Calculated properties

crystal; symmetry; case; theory; remark; result; experiment
Si6C5Ge; Cm, no. 8; Ga-for-Si substitution (site 2 of 6), 16.7% Ga; r2SCAN; -; D(E) averaged from about 0.4 eV below to about 0.4 eV above E_F 0.079 states/eV per atom; -
MgCu5S6; Cm; Al substituting for Cu (site 1 of 5), 6.67% Al; PBE; -; D(E) averaged from about 0.4 eV below to about 0.4 eV above E_F 0.718 states/eV per atom; -
C15 HfZn2; Fd-3m; Ti substituting for Hf, 1 in 8; PBEsol; doubtful; D(E) averaged from about 0.4 eV below to about 0.4 eV above E_F 0.905 states/eV per atom; -
Sn3S4Te2; P3m1, no. 156; -; PBE; -; D(E) averaged from about 0.4 eV below to about 0.4 eV above E_F 0.328 states/eV per atom; -
Sn4AuPd6Ag; P-3m1, no. 164; neutral vacancy on the Sn sublattice (next to 3 Au and 8 Pd), 36-atom cell; PBE; -; D(E) averaged from about 0.4 eV below to about 0.4 eV above E_F 0.433 states/eV per atom; -
TiZr; C2/m, no. 12; -; PBE; -; "D(E) averaged from about 0.4 eV below to about 0.4 eV above E_F 1.348 states/eV per atom; direction-averaged Drude plasma frequency 3.626 eV; mean ρ_0 × λ over crystal directions 12.05 10⁻¹⁶ Ω m²; enthalpy of mixing ΔH_mix with respect to pure P63/mmc zirconium and P63/mmc titanium 54.57 meV atom⁻¹"; -
Ni4GeSi; Pmn21, no. 31; -; BLYP; -; D(E) averaged from about 0.4 eV below to about 0.4 eV above E_F 0.433 states/eV per atom; -
Hg; P6/mmm, no. 191; neutral interstitial O atom, 27-atom cell; PBE; -; D(E) averaged from about 0.4 eV below to about 0.4 eV above E_F 0.192 states/eV per atom; -
PdCoFe2; P4/mmm, no. 123; -; PBEsol; -; "D(E) averaged from about 0.4 eV below to about 0.4 eV above E_F 0.854 states/eV per atom; spin polarization near the Fermi level -60.96 %; max. atomic spin moment m_s 2.864 μB"; -
Ga4In2PSb5; Pm, no. 6; Cd-for-In substitution (next to 4 Sb), 1 in 4; r2SCAN; -; D(E) averaged from about 0.4 eV below to about 0.4 eV above E_F 0.144 states/eV per atom; -
3C-Ag; -; neutral single vacancy, 27-atom cell; PBEsol; -; D(E) averaged from about 0.4 eV below to about 0.4 eV above E_F 0.250 states/eV per atom; -
theta-TaN; P-6m2; Hf substituting for Ta, 1 in 18; optB88-vdW; doubtful; D(E) averaged from about 0.4 eV below to about 0.4 eV above E_F 0.140 states/eV per atom; -
MoSiC2; P-4m2, no. 115; -; r2SCAN; -; D(E) averaged from about 0.4 eV below to about 0.4 eV above E_F 0.634 states/eV per atom; -
Ta5Zr2C7; P-1, no. 2; neutral Zr-on-Ta antisite (site 3 of 3), 28-atom cell; PBE; -; D(E) averaged from about 0.4 eV below to about 0.4 eV above E_F 0.283 states/eV per atom; -
Co4Cu3; P3m1; Ni substituting for Co (site 8 of 8), 12.5% Ni; WC; -; "D(E) averaged from about 0.4 eV below to about 0.4 eV above E_F 0.769 states/eV per atom; spin polarization near the Fermi level -50.05 %; total magnetization of the cell 11.48 μB; max. atomic spin moment m_s 1.593 μB"; -
AlAg; P3m1, no. 156; -; PW91+SOC; -; D(E) averaged from about 0.4 eV below to about 0.4 eV above E_F 0.312 states/eV per atom; -
WGeSi; I4mm; Sn substituting for Ge, 1 in 9; PBEsol; -; D(E) averaged from about 0.4 eV below to about 0.4 eV above E_F 0.202 states/eV per atom; -
AlTi2C MAX phase; -; -; AM05; -; D(E) averaged from about 0.4 eV below to about 0.4 eV above E_F 0.407 states/eV per atom; -
CdMg; Amm2, no. 38; -; PW91; -; D(E) averaged from about 0.4 eV below to about 0.4 eV above E_F 0.275 states/eV per atom; -
HfZrTi4N6; P-1; neutral Ti vacancy (site 1 of 2), 24-atom cell; r²SCAN+D3(BJ)-ATM; -; D(E) averaged from about 0.4 eV below to about 0.4 eV above E_F 0.335 states/eV per atom; -
NiNd2O4; I4/mmm, no. 139; -; r2SCAN; -; "D(E) averaged from about 0.4 eV below to about 0.4 eV above E_F 0.897 states/eV per atom; spin polarization near the Fermi level 79.80 %; max. atomic spin moment m_s 2.560 μB"; NiNd2O4 (low-temperature tetragonal (LTT) Ruddlesden-Popper, P42/ncm): ordered moment 3.2 μB (powder, for Nd, 1.5 K, earlier experiment)
TaHfS2Se2; Pm, no. 6; -; PBE+D3(BJ); -; D(E) averaged from about 0.4 eV below to about 0.4 eV above E_F 0.350 states/eV per atom; -
Mo2WTaSe8; Pmm2, no. 25; -; GFN1-xTB (tight binding); -; D(E) averaged from about 0.4 eV below to about 0.4 eV above E_F 0.311 states/eV per atom; -
Nb3CN2; Amm2; neutral C interstitial, 30-atom cell; r²SCAN+D3(BJ)-ATM; -; D(E) averaged from about 0.4 eV below to about 0.4 eV above E_F 0.233 states/eV per atom; -